According to DFT-r2SCAN, Au₂CaS₄Si [Pmn2₁] has a cell volume per atom of 23.5 Å3/atom.
At the r²SCAN+rVV10 level, cubic GeTe shows a cell volume per atom of 26.1 Å3/atom. When GeTe (Fm-3m) is measured, the volume is 26.81 Å³/atom (diffraction).